VWO5 (Pnma); HSE06; calculated VBM–CBM gap 2.9 eV
Cd₁₅Ge₁₆N₃₂Sn (P1), start: HSE06; GW (G0W0 from HSE06); calculated VBM–CBM gap 1.1 eV
EuHg₆P₁₆Se (P1); HSE06; calculated VBM–CBM gap 0.1 eV
Fe₂O₃ (Cmc2₁); HSE06; calculated VBM–CBM gap 4.2 eV [measured: Fe2O3 (α): band gap 2.2 eV (300 K, indirect)]
Ge2SeS (R3m); r2SCAN+rVV10; calculated VBM–CBM gap 0.3 eV [measured: Ge2SeS (alloy, Pnma): band gap 1.28 eV (optical absorption)]
W16Mo15Ru (Cm); r²SCAN; calculated VBM–CBM gap 0.0 eV
NaPaSb₂ (R3̄m); HSE06; calculated VBM–CBM gap 1.3 eV
AsBe₂N₃ (Cmc2₁); r²SCAN; calculated VBM–CBM gap 4.2 eV
In₂O₉Te₃ (P6₃/m); PBEsol; calculated VBM–CBM gap 3.6 eV
AsCuSr₂Te (P6₃/mmc); HSE06; calculated VBM–CBM gap 1.1 eV
Si₉Sn (C2/m); r²SCAN; calculated VBM–CBM gap 0.4 eV
Ag₉In₄ (P4̄3m); r²SCAN; calculated VBM–CBM gap 0.0 eV
Rb3NbTeS3 (Pnma); DD-RSH-CAM with spin-orbit coupling; calculated VBM–CBM gap 3.9 eV
MgN₃Ta₂ (P6₃/mcm); r²SCAN; calculated VBM–CBM gap 0.0 eV
MgHg4TeSe4 (I-4); r2SCAN+rVV10; calculated VBM–CBM gap 0.1 eV
Mg₆O₈Sn (P4₃32); HSE06; calculated VBM–CBM gap 5.5 eV